DFT results

In the lab, Mg (P63/mmc) shows a volume of 23.79 Å³/atom (diffraction). According to DFT-r2SCAN, hcp Mg (space group P63/mmc) has an average volume per atom of 22.6 A^3/atom.
At the DFT-r2SCAN level, ordered CdS0.5Te0.5 (space group P-4m2, no. 115) (+0.75% equibiaxial strain in (001)) shows a calculated minimum direct band gap of 0.982 eV.